{"formula": "OsNi₆Cu", "sg": "P4/mmm, no. 123", "xc": "DFT (PBEsol)", "K0 [GPa]": 246}
{"formula": "CsSrCO₃F", "sg": "P-6m2, no. 187", "xc": "HSE06 hybrid DFT", "calculated VBM–CBM gap [eV]": 6.0}
{"formula": "LiFe3C", "sg": "Pm-3m", "xc": "PBEsol+SOC", "magnetization M [μB/atom]": 1.0}
{"formula": "Mg₄SeSTe₂", "sg": "Aem2, no. 39", "xc": "HSE06 hybrid DFT", "ΔHf [eV/atom]": -1.2}
{"formula": "ScTe₄", "sg": "P4/mcc, no. 124", "xc": "WC", "remark": "doubtful", "N(E) within ~0.2 eV of EF [states/eV per atom]": 0.350}
{"formula": "SiH4", "sg": "I-43m", "case": "-0.8% biaxial strain in the (111) plane", "xc": "HSE06+D3", "remark": "doubtful: two programs disagree under rVV10", "cell length a [angstrom]": 5.177}
{"formula": "Y₆In₂O", "sg": "Fm-3m, no. 225", "xc": "DFT (PBEsol)", "VRH Poisson's ratio": 0.261, "polycrystalline longitudinal sound velocity [km/s]": 4.454, "transverse wave speed cT in a polycrystalline solid [km/s]": 2.534, "θD from elastic constants [K]": 289.7}
{"formula": "In4GaN5", "sg": "I-4", "case": "+2.4% biaxial strain in the (001) plane, other dimensions held", "xc": "r²SCAN+D4", "calculated VBM–CBM gap [eV]": 0.0, "measured": "Ga0.2In0.8N (alloy, P63mc): band gap 0.98 eV (film, 10 K, photoluminescence)"}
{"formula": "Nb₆FeSb₂", "sg": "P-62m, no. 189", "case": "in the Zr₆FeSb₂ lattice", "xc": "MACE-MPA-0 (machine-learned potential)", "C44 [GPa]": 40.50, "VRH Poisson's ratio": 0.357, "polycrystalline longitudinal sound velocity [km/s]": 3.461, "transverse wave speed cT in a polycrystalline solid [km/s]": 1.630, "θD from elastic constants [K]": 197.2}
{"formula": "LaPdCuZn", "sg": "R3m, no. 160", "xc": "HSE06 hybrid DFT", "softest optical mode frequency at q = 0 (negative if unstable) [cm⁻¹]": 82.61}
{"formula": "PbSnMgTe₃", "sg": "C2/m, no. 12", "case": "C2-ordered, unlike-pair fraction 57%", "xc": "AK13", "remark": "doubtful: a label or description may not fit the structure that was computed", "median ħω of optical transitions [eV]": 2.764}
{"formula": "CsSrH₃", "sg": "Pm-3m, no. 221", "case": "-1% [001] uniaxial strain", "xc": "DFT (PBEsol)", "calculated lowest direct bandgap [eV]": 2.497}
{"formula": "BaAg2IrF8", "sg": "P2/m", "case": "+4.5% biaxial strain in the (100) plane", "xc": "r2SCAN meta-GGA", "largest local spin magnetic moment μ_spin [μ_B]": 0.730, "average in-plane stress (σxx + σyy)/2 (tensile > 0) [GPa]": 3.201}
{"formula": "Cr₃Ge", "sg": "Fm-3m, no. 225", "case": "(111)-plane biaxial strain: -0.5%", "xc": "PBEsol+DMFT", "largest long-lived d-shell local moment in the paramagnetic state [μ_B]": 0.610, "largest instantaneous d-electron local moment [μ_B]": 2.098, "m*/m_band": 1.602}
{"formula": "Sb₄S₂TeSeCl₄", "sg": "Cm, no. 8", "xc": "r²SCAN+D3(BJ)", "cell volume per atom [Å³/atom]": 29}
{"formula": "AuCu₈", "sg": "I4/mmm, no. 139", "xc": "GFN1-xTB (tight binding)", "cell volume per atom [Å³/atom]": 14}
{"formula": "ScBN2", "sg": "C2/m", "case": "+2% uniaxial strain along [100], other dimensions held", "xc": "PET-OMat-S (machine-learned potential)", "E(ε) − E(0) [meV per atom]": 4.867, "uniaxial stress σ (positive in tension) [GPa]": 8.107}
{"formula": "VPd₃", "sg": "P6₃/mmc, no. 194", "case": "(0001)-plane biaxial strain: +0.75%", "xc": "DFT (PBEsol)", "magnetization M [μB/atom]": 0.3}
{"formula": "Al₄N₃P", "sg": "Amm2, no. 38", "xc": "HSE06 hybrid DFT", "remark": "doubtful", "calculated lowest direct bandgap [eV]": 0.211}
{"formula": "HfTaO₄", "sg": "P4/nmm, no. 129", "case": "under 15 GPa pressure", "xc": "GAM", "remark": "doubtful: the average over energy may be far from the value at the Fermi level itself, and can even change the other way", "N(E) within ~0.4 eV of EF [states/eV per atom]": 0.669}
{"formula": "VO₂", "sg": "P2₁/c, no. 14", "xc": "DFT-LDA", "magnetization M [μB/atom]": 0.3}
{"formula": "TaRuCu4", "sg": "F-43m", "xc": "LAK", "N(E) within ~0.2 eV of EF [states/eV per atom]": 0.571}
{"formula": "dreyerite (BiVO₄)", "case": "(001)-plane biaxial strain: -2.4%", "xc": "r2SCAN meta-GGA", "cell volume per atom [Å³/atom]": 14, "measured": "unstrained BiVO4 (I41/amd): volume 14.63 Å³/atom (diffraction)"}
{"formula": "Ti₃Mo₅", "sg": "Cmmm, no. 65", "xc": "MACE-MPA-0 (machine-learned potential)", "cell volume per atom [Å³/atom]": 16}